Computed values

Compound; Symmetry; Case; Method; Remark; Result; lab value
CaMnSb2; P4/nmm; +3% biaxial strain in the (001) plane, other dimensions held; DFT (r2SCAN); -; "mean nearest-neighbor separation 3.020 Å; smallest first-neighbour distance of antimony 2.782 Å; longest Sb–X distance (X = first-shell neighbor) 3.356 Å"; -
Ir₅Al₆; No. 71; -; MACE-MPA-0 (machine-learned potential); -; ΔEf -0.91 eV/atom; -
ZnH₂; No. 60; -; DFT (PBEsol); -; calculated band gap 0.71 eV; -
Ba₂PbO₂S₂; No. 11; -; MACE-MPA-0 (machine-learned potential); -; ΔEf -1.63 eV/atom; -
Pt₃CuGe₆; No. 166; +1% uniaxial strain along [0001]; TPSS; -; density of states within about 0.2 eV of the Fermi energy 0.343 states/eV per atom; -
SrYAuSe₃; No. 63; -; DFT (r2SCAN); -; mh* (harmonic average over directions) 0.423 m_e; -
W₃Co₃Al₂; No. 155; -; MACE-MPA-0 (machine-learned potential); -; "second-order elastic constant C44 48.25 GPa; ν (Hill average) 0.443; longitudinal sound speed in the polycrystalline material 4.726 km/s; polycrystalline transverse sound velocity 1.512 km/s; ΘD (elastic) 215.4 K"; -
NbRu₂CoAl₂; No. 51; -; hybrid DFT (HSE06); -; ΔEf -0.65 eV/atom; -
BaCa₂ScO₄F; No. 140; -; DFT (r2SCAN); -; ΔEf -3.44 eV/atom; -
MnPd₃Co₃Pt; No. 99; on the lattice of MnFe3Co3Pt; DFT (PBEsol); -; calculated band gap 0.00 eV; -
TaGa₂O₄; No. 74; -; DFT (r2SCAN); -; volume 14.0 Å³ per atom; -
BaCuPSe4; I-4; -; SevenNet-l3i5 (machine-learned potential); -; volume 30.6 Å³ per atom; -
SnB₂VO₆; No. 148; -0.8% uniaxial strain along [0001]; OFR2; -; net magnetization 0.10 μB per atom; -
NaZr₃O₆; No. 8; -; SevenNet-l3i5 (machine-learned potential); -; ΔEf -2.94 eV/atom; -
wurtzite MgSe; P63mc; -2.25% uniaxial strain along [1-100], other dimensions held; DFT (PBEsol); -; calculated minimum direct band gap 2.644 eV; unstrained MgSe (zincblende, F-43m): band gap = 4.0 eV
RbKC₂O₂; No. 63; -; DFT (LDA); doubtful; mh* (harmonic average over directions) 2.547 m_e; -
Ti₂Si; No. 140; on the lattice of Ti2Ge; MS-B86bl; -; density of states within about 0.2 eV of the Fermi energy 0.534 states/eV per atom; -
cubic BaZrO3; Pm-3m; started as P4/mbm; DFT (PBEsol); -; volume 14.6 Å³ per atom; volume = 14.73 Å³/atom (diffraction)
CdZn₃SnO₆; No. 160; -; rSCAN; -; calculated minimum direct band gap 0.242 eV; -
TlNiAlF6; P312; +2.4% biaxial strain in the (0001) plane; RS-DDH; doubtful: the k-points may have missed a band edge, or a crossing of bands; calculated band gap 8.13 eV; -
PbO2; Pnma; +3% uniaxial strain along [010], other dimensions held; DFT (r2SCAN); doubtful; strain energy Es 6.173 meV/atom; -
BAl₂N₂As; No. 156; -; DFT (r2SCAN); -; "mh* (harmonic average over directions) 0.313 m_e; VRH shear modulus G 121.0 GPa; Hill Young's modulus EH 294.8 GPa; second-order elastic constant C11 377.7 GPa; second-order elastic constant C12 94.40 GPa"; -
Co5Al; P-62m; -; DFT (LDA); -; volume 10.4 Å³ per atom; -
VO₂; No. 12; -; MS0; -; "density of states within about 0.2 eV of the Fermi energy 0.238 states/eV per atom; spin polarisation in the vicinity of the Fermi level 100 %; maximum site-projected spin moment 1.386 μ_B"; -